1. BiSb3SeTe5 in Cm, neutral H interstitial, 30-atom cell, μi = μi(pure element): DFT (LDA) (remark: doubtful: it includes the strain energy of another functional's geometry) defect formation enthalpy ΔHf 0.7 eV
2. AlNbO4(0 1 0) slab in Pbcn, slab thickness = 5.6 Å: DFT (r2SCAN) mean NN distance 1.795 Å, vertical distance between the film's topmost and bottommost nuclei 4.399 Å, closest atom–atom distance 1.755 Å
3. InGaSe3 in R3m, nanosheet, 3 ML: PBE+D3(BJ) mean NN distance 2.514 Å, thickness between the outermost atoms 25.64 Å, mean spacing of neighbouring layers 9.554 Å
4. 1T-Sc2CCl2 in P-3m1, nanosheet, 1 layer thick: DFT (LDA) cleavage energy Ecl 0.1 J/m2
5. TiMo(1 0 0) slab in Cmmm, slab thickness = 9.5 Å: DFT (LDA) work function Φ 3.9 eV
6. monoclinic ZrO2(0 0 1) slab in P21/c, slab thickness = 10.6 Å: DFT (LDA) (remark: doubtful: the cells may differ in a second way, such as a distortion that only some of them made, so their differences needn't come from the stated change) valence band maximum below the vacuum level 7.5 eV
7. InGaAl2O6 in Cm, neutral Al vacancy (6-fold site), 30-atom cell, μi = μi(pure element): DFT-PBE defect formation enthalpy ΔHf 11.5 eV
8. Ga2PAs in P3m1: DFT (LDA) calculated E_gap 0.8 eV [measured: GaP0.5As0.5 (alloy, F-43m): band gap 2.05 eV]
9. LaPd2Sb2(1 0 0) slab in P4/nmm, slab thickness = 4.6 Å: DFT-PBEsol density of states N(E) averaged over approximately EF ± 0.2 eV 0.558 states/eV per atom
10. HfZrTi2O8 in I-4m2, neutral O vacancy (site 2 of 2), 36-atom cell, μi = μi(pure element): PW91 (remark: doubtful: it includes the strain energy of another functional's geometry) defect formation enthalpy ΔHf 6.0 eV
11. Si2AsP3O14 in P1: DFT-PBEsol hole effective mass mh* harmonically averaged over directions 2.401 m_0, mixing enthalpy with respect to P21/c SiP2O7 and P21/c SiAs2O7 8.128 meV atom⁻¹
12. 1T-TiS2 in P-3m1, Sc substituting for Ti, under +3% of biaxial strain in the (0001) plane, 11.1% Sc: PBE+D3(BJ) density of states N(E) averaged over approximately EF ± 0.4 eV 0.170 states/eV per atom
13. In2Ga2AlP5(0 1 0) slab in Imm2, slab thickness = 6.0 Å: hybrid DFT (HSE06) valence band maximum below the vacuum level 5.6 eV
14. diamond-cubic Ge in Fd-3m, (001) surface, 8.6 Å film, hydrogen-capped: DFT-PBEsol valence band maximum below the vacuum level 4.8 eV
15. In5GaAs6 in Cm: DFT-PBE mean nearest-neighbour (NN) distance of arsenic for a coordination number of 4 2.649 Å
16. Mg6SeSTe4 in C2/m, neutral Mg vacancy (site 1 of 2), 36-atom cell, μi = μi(pure element): PET-OMAD-S (machine-learned potential) defect formation enthalpy ΔHf 2.7 eV
17. YTaO4 in P21: DFT-PBEsol closest atom–atom distance 1.963 Å
18. Sr2CuO4 in I4/mmm, (001) surface, 6.1 Å film: DFT (r2SCAN) density of states N(E) averaged over approximately EF ± 0.2 eV 0.448 states/eV per atom
19. L10 MnGa in P4/mmm: DFT-PBEsol net spin moment 1.3 Bohr magnetons per atom
20. LaBi2FeO6 in R3, neutral Fe antisite on the Bi site (site 1 of 2), 30-atom cell, μi = μi(pure element): DFT-PBEsol (remark: doubtful) defect formation enthalpy ΔHf 1.3 eV
21. SnPb3Si4C5Ge3 in Pm: DFT-PBEsol volume per atom 18 Å3/atom
22. 211 MAX phase V2AlC, N dopant on a C site, substitution level 1/8: DFT (r2SCAN) density of states N(E) averaged over approximately EF ± 0.4 eV 0.543 states/eV per atom
23. Pb4SSe2Te in Pmmm: DFT-PBEsol volume per atom 29 Å3/atom
24. CaF2 in Fm-3m, (111) surface, 12.5 Å film: DFT-PBEsol γ_surf 0.4 J/m2 [measured: surface energy 0.45 J/m² (fluorite, single crystal, (111) face, cleavage)]
25. Sn3CGe2 in P3m1, (11-20) surface, 4.1 Å film: DFT-PBE mean NN distance 2.384 Å, vertical distance between the film's topmost and bottommost nuclei 3.259 Å, closest atom–atom distance 2.097 Å
26. trigonal Se in P3221, neutral vacancy, 27-atom cell, μi = μi(pure element): PBE+D4 (remark: doubtful: it includes the strain energy of another functional's geometry) defect formation enthalpy ΔHf 1.4 eV
27. Zn2In3GaTe8 in C2: PET-MAD-S 1.6 (machine-learned potential) Voigt–Reuss–Hill shear modulus 18.15 GPa, E_VRH 44.88 GPa, highest Γ-point phonon frequency of the simulation cell 201.3 1/cm, mixing enthalpy with respect to I-4 ZnIn2Te4 and I-4 ZnGa2Te4 2.973 meV atom⁻¹, Hill-averaged Poisson ratio 0.236, longitudinal acoustic velocity (polycrystalline average) 3.066 km/s
28. LiNbO3-type LiTaO3: PET-MAD-S 1.6 (machine-learned potential) volume per atom 10 Å3/atom [measured: volume 10.57 Å³/atom (293 K, diffraction)]
29. Sc3InN4 in I4/mmm: SCAN calculated widest DOS gap near the Fermi level EF 0.996 eV, calculated energy separation between the highest filled and lowest empty states 0.996 eV
30. MgCd2SeTe2(0 1 0) slab in Cm, slab thickness = 11.2 Å: LAK (remark: doubtful: it includes the strain energy of another functional's geometry) γ_surf 0.4 J/m2
31. Al4PAs3 in Pmm2: DFT-PBEsol formation energy from the elements -0.5 eV atom⁻¹
32. AlB2-type TiB2 in P6/mmm, neutral B vacancy, Ti-rich limit, 24-atom supercell: DFT (r2SCAN) defect formation enthalpy ΔHf 2.0 eV